vdW-DF-cx predicts that Ta3Au (Cmmm, No. 65) has a volume of 17.4 Å³ per atom. In experiments on Ta3Au (Pm-3n), the volume is 17.78 Å³/atom (diffraction).